Calculated properties

Calculations on CuCo3Ta2 [R-3m] (sheared by +6.75% between the [0001] and [1-100] axes) with r2SCAN+rVV10 yield a calculated band-gap energy of 0.00 eV. With r2SCAN0, we obtain for NdCsS2 [R-3m] a calculated band-gap energy of 3.83 eV. Calculations on CuLuSrS3 [Cmcm] with HSE06 hybrid DFT yield a calculated band-gap energy of 2.29 eV. Calculations on Al8NP7 [P-4m2] with HSE06 hybrid DFT yield a calculated band-gap energy of 1.61 eV. Calculations on AgZrMg4 [P4/mmm] with AM05+SOC yield a calculated band-gap energy of 0.00 eV. Calculations on Sr2GeSiN4 [I-4] (on the lattice of Ca2GeSiN4) with B3PW91 yield a calculated band-gap energy of 5.39 eV. With HISS, we obtain for Ca2GeO4 [Fddd] (in the unit cell of Sr2GeO4) a calculated band-gap energy of 5.72 eV. Calculations on LaCaAsTe [R3m] (in the unit cell of CaLaAsSe) with DFT (PBEsol) yield a calculated band-gap energy of 0.37 eV. With GW (G0W0 from HSE06), we obtain for InGa2BP4 [R3m] (+0.5% biaxial strain in the (0001) plane) a calculated band-gap energy of 1.07 eV. With DFT (PBEsol), we obtain for BaAgO2 [Cmmm] (on the lattice of SrAgO2) a calculated band-gap energy of 0.00 eV. Calculations on Ga2In3P3Sb2 [R3m] (+2% uniaxial strain parallel to [1-100]) with HSE06 hybrid DFT yield a calculated band-gap energy of 0.00 eV. Calculations on La3As2S [Immm] with LAK yield a calculated band-gap energy of 0.00 eV. With rev-vdW-DF2, we obtain for Al2NiCo [Cm] a calculated band-gap energy of 0.00 eV. Calculations on K5RbP2 [P3m1] with DFT (PBEsol) yield a calculated band-gap energy of 0.19 eV. With HISS, we obtain for Zn2CaSi2 [P63/mmc] a calculated band-gap energy of 0.00 eV. With r2SCAN+rVV10, we obtain for SnCaNa2Cl6 [R3] a calculated band-gap energy of 4.01 eV. Calculations on NaCs2AsBr6 [Fm-3m] with HSE06 hybrid DFT yield a calculated band-gap energy of 3.22 eV. Calculations on VHfTaN3 [P-6] with r2SCAN meta-GGA yield a calculated band-gap energy of 0.00 eV. Calculations on Al4GaN4As [Imm2] with r2SCAN meta-GGA yield a calculated band-gap energy of 0.00 eV. With r2SCAN+D3(BJ), we obtain for Nb3SeO8 [C2/m] a calculated band-gap energy of 0.00 eV. Calculations on SnPS3 [R-3] with LAK yield a calculated band-gap energy of 1.91 eV. Calculations on Ag2Sc2S3Se [C2] with AK13 yield a calculated band-gap energy of 2.36 eV. Calculations on PbCaO3 [C2/m] with r2SCAN+rVV10 yield a calculated band-gap energy of 1.24 eV. With HSE06 hybrid DFT, we obtain for GaAl4N5 [R-3m] a calculated band-gap energy of 4.76 eV. Calculations on LaAlF6 [Fm-3m] with GW (G0W0 from HSE06) yield a calculated band-gap energy of 11.46 eV. With SCAN0, we obtain for Bi4S4I3Cl [Cm] (on the lattice of Bi4Se4I3Cl) a calculated band-gap energy of 2.89 eV. Calculations on WNbTi2N2 [P4mm] with r2SCAN+SOC yield a calculated band-gap energy of 0.00 eV. Calculations on ZnAl2Se4 [I-42m] with MS1 yield a calculated band-gap energy of 2.73 eV. In the lab, ZnAl2Se4 (I-4) shows a band gap of 3.52 eV (at 13 K, by optical spectroscopy, on a single crystal). Calculations on Al2Ga2N3P [Cmm2] with MS-PBEl yield a calculated band-gap energy of 0.28 eV. With DSH, we obtain for MgBaSe2 [Cm] a calculated band-gap energy of 3.18 eV. With mBJ, we obtain for Be2Sn2P3As [C2] a calculated band-gap energy of 1.41 eV. With r2SCAN+SOC, we obtain for SnYCsCl6 [P312] (-0.75% equibiaxial strain in (0001)) a calculated band-gap energy of 4.11 eV.